Simulation summary

We ran DFT-HSE06 on Al2GaYN4 (space group P3m1) and found that its calculated VBM–CBM gap is 3.21 eV.
When Si3C5 (space group P-43m) ((001) biaxial strain, ε = -0.75%) is calculated with GFN1-xTB (tight binding), the cell volume per atom is 9.6 Å³ per atom.
We ran LDA (VWN) on AlBiO3 (space group R3m) ((0001) biaxial strain, ε = +1.5%) and found that its CBM effective mass is 0.31 m_e.
When NiReP (space group P-62m) is calculated with DFT-PBE, the density ρ is 12.63 g/cm³, the mean NN distance is 2.282 Å, the a-axis lattice constant is 5.796 Å, the c-axis length is 3.740 Å and the average Re-site bond length (11 nearest neighbors) is 2.657 Å.
When MoCrC2 (space group R-3m) is calculated with DFT (LDA) (remark: doubtful: it includes the strain energy of another functional's geometry), the E_form is 0.12 eV atom⁻¹.
When Fe3AlB (space group Pm-3m) (on the lattice of Fe3AlC) is calculated with DFT (LDA), the D(E) averaged from about 0.2 eV below to about 0.2 eV above EF is 0.699 states/eV per atom, the spin polarization around the Fermi energy is -71.64 % and the maximum local spin moment is 1.460 μB.
We ran DFT-PBE on Ba2SiN2Cl2 (space group C2/m) (external pressure of 2 GPa) and found that its a-axis lattice constant is 11.00 Å, its lattice parameter b is 4.403 Å, its c-axis length is 7.475 Å, its density ρ is 3.770 g/cm³ and its mean NN distance is 2.349 Å.
We ran HSE06@PBE on AlGaIn2O6 (space group P-6m2) ((0001) biaxial strain, ε = -1.5%) and found that its calculated smallest direct gap is 3.590 eV.
When B20 NiSi (space group P213) is calculated with PET-MAD-S 1.6 (machine-learned potential), the cell volume per atom is 11.2 Å³ per atom. Measurements on NiSi (Pnma) find a volume of 12.10 Å³/atom (diffraction).
When In4PAs3 (space group P-43m) is calculated with HSE06+D3(BJ), the calculated smallest direct gap is 0.661 eV.
When Cu5AuI6 (space group P3m1) ((11-20) biaxial strain, ε = -2%) is calculated with DFT-PBEsol, the cell volume per atom is 27.2 Å³ per atom.
When In2GaAlSb4 (space group Pmm2) is calculated with PBE+D3, the calculated VBM–CBM gap is 0.00 eV.